Simulation summary

tetragonal MoWAl (I4mm, no. 107) was studied in DFT (r2SCAN), where its volume equals 15.5 Å³ per atom. Within DFT (r2SCAN), orthorhombic PtTe (Cmcm, no. 63) is found to have a volume of 22.3 Å³ per atom. Experiment gives PtTe (P63/mmc) a volume of 19.93 Å³/atom (diffraction). ZrNbAs (I4/mmm) was studied in DFT (r2SCAN), where its volume equals 18.5 Å³ per atom. Within DFT-PBEsol, monoclinic GaBP₂ (Cm, no. 8) is found to have a volume of 15.5 Å³ per atom.